DFT results

Compound, Space group, System, Functional, Remark, Result, experimental value
Ge2Si, P-3m1, -1.5% biaxial strain in the (0001) plane, TASK, -, theoretical band-gap energy 0.85 eV, -
HfTi2Ga3, "P-3m1, no. 164", -, MS-B86bl, -, D(E) averaged from about 0.2 eV below to about 0.2 eV above EF 0.858 states/eV per atom, -
LaCoGa5, "P4/mmm, no. 123", -, PBEsol, -, lowest optical-branch frequency at the BZ center (negative for an imaginary mode) 62.09 1/cm, -
Ti3PtS4Se2Te2, "P1, no. 1", -, rVV10, -, lowest optical-branch frequency at the BZ center (negative for an imaginary mode) 49.76 1/cm, -
SnMoS3Te, P3m1, at 4 GPa, PBEsol+DMFT, -, maximum long-time d-shell magnetic moment in the paramagnetic phase 0.000 μ_B; largest equal-time local magnetic moment of any d shell 1.740 μ_B; quasiparticle mass enhancement 1.011, -
CrIr3, Pm-3m, +2% uniaxial strain along [111], MACE-MPA-0 (machine-learned potential), -, lowest optical-branch frequency at the BZ center (negative for an imaginary mode) 105.8 1/cm, -
GaAl2As3, "I-4m2, no. 119", at 1 GPa, B1WC, -, theoretical Eg^dir 2.123 eV, -
InAl7As5P3, "R3m, no. 160", -, PET-OMat-S+D3(BJ) (machine-learned potential), -, formation energy per atom -0.41 eV atom⁻¹, -
CTi2, P-3m1, -, LDA, doubtful: it includes the strain energy of another functional's geometry, formation energy per atom -0.66 eV atom⁻¹, -
LiAgIn2S4, "I-4, no. 82", -, HSE06, -, theoretical Eg^dir 2.373 eV, -
Sr4Bi2O, "I4/mmm, no. 139", -, LDA, -, formation energy per atom -1.65 eV atom⁻¹, -
hcp iridium, -, (11-20) in-plane biaxial strain of +1.2%, PET-OMat-S (machine-learned potential), -, cell volume per atom 14.8 Å³/atom, unstrained Ir (Fm-3m): volume = 14.15 Å³/atom (diffraction)
Hf2TaRu, "P4/mmm, no. 123", -, HSE06, doubtful: it includes the strain energy of another functional's geometry, formation energy per atom -0.40 eV atom⁻¹, -
YSc2InN4, "R3m, no. 160", -, TM, -, formation energy per atom -1.41 eV atom⁻¹, -
Zr3TiO, "Pm-3m, no. 221", -, PET-OMat-S (machine-learned potential), -, lowest optical-branch frequency at the BZ center (negative for an imaginary mode) 145.4 1/cm, -
LiYS2, P4/mmm, -, evGW@r2SCAN, -, theoretical Eg^dir 2.365 eV, -
YScCSe, "P-3m1, no. 164", -, AM05, -, D(E) averaged from about 0.2 eV below to about 0.2 eV above EF 0.094 states/eV per atom, -
Mg2SeTe, R-3m, -, r2SCAN+D3(BJ), -, theoretical band-gap energy 1.08 eV, -
CaLiSn, "I4/mmm, no. 139", using the CaLiBi cell parameters, PBEsol, doubtful, D(E) averaged from about 0.2 eV below to about 0.2 eV above EF 0.734 states/eV per atom, -
HfTeSe, "C2/m, no. 12", at 2 GPa, SCAN+rVV10, -, theoretical band-gap energy 0.00 eV, -
B5N2P2As, "I-4m2, no. 119", "uniaxially strained by -3% along [001], zero transverse strain", r2SCAN, -, energy relative to the unstrained structure 12.75 meV per atom; uniaxial stress (tension positive) -13.95 GPa, -
SnGe3Se8, C2, -, PBEsol+D3(BJ), -, theoretical band-gap energy 1.26 eV, -
Mg2LaNbO6, "R3, no. 146", -, r2SCAN, -, theoretical band-gap energy 4.09 eV, -
CoW, "Pm-3m, no. 221", -, HSE12s, not the ground state, total magnetic moment per atom 1.21 Bohr magnetons per atom, -
HgBeZnTe3, "P3m1, no. 156", -, TASK, -, average electron effective mass 0.14 m_e, -
Ti2AuB2, "Cmmm, no. 65", -, PBEsol, without LO-TO splitting, highest Γ-point phonon frequency 837 1/cm, -
Ru4NiRh3P4, "P-43m, no. 215", -, SevenNet-0 (machine-learned potential), -, cell volume per atom 14.2 Å³/atom, -
Y2Lu2O, "P4/mmm, no. 123", -, BEEF-vdW, -, D(E) averaged from about 0.2 eV below to about 0.2 eV above EF 1.166 states/eV per atom, -
ordered Ba0.5Ca0.5As, "P-6m2, no. 187", -, PBEsol, -, formation energy per atom -1.08 eV atom⁻¹, -
silver thioaluminate (AgAlS2), "P3m1, no. 156", -, r2SCAN, -, cell volume per atom 18.3 Å³/atom, volume = 18.14 Å³/atom (diffraction)
MgB2GeN4, "I-42m, no. 121", -2.4% [100] uniaxial strain, G0W0+BSE, -, refractive index at 589 nm including excitonic effects 2.291, -
β-carborundum, -, -, PET-OMAD-S (machine-learned potential), -, bulk elastic modulus 213 GPa, "bulk modulus = 210 GPa (cubic, polycrystal, 293 K)"